| Formula | Space group | System | Method | V/N [Å3/atom] | expt. |
|---|---|---|---|---|---|
| gurimite (Ba₃V₂O₈) | - | -1.5% biaxial strain in the (0001) plane | TM | 15.4 | unstrained Ba3V2O8 (R-3m): volume = 15.88 Å³/atom (diffraction) |
| Sn2Cu | C2/c | - | HSE06 hybrid DFT | 22.2 | - |